Computed values

Calculations on 6H-ZnS [P6₃mc] ((10-10) in-plane biaxial strain of +2%) with HSE yield a mean atomic volume of 20.4 Å3/atom. Measurements on unstrained ZnS (10-layer polytype, P63mc) find a volume of 19.76 Å³/atom (diffraction).
With r²SCAN+D3(BJ)-ATM, we obtain for C18Br6 [Fdd2] (at 1.5 GPa) a mean atomic volume of 17.6 Å3/atom. Experiment gives C18Br6 (Fdd2) at ambient pressure a volume of 19.28 Å³/atom (150 K, diffraction).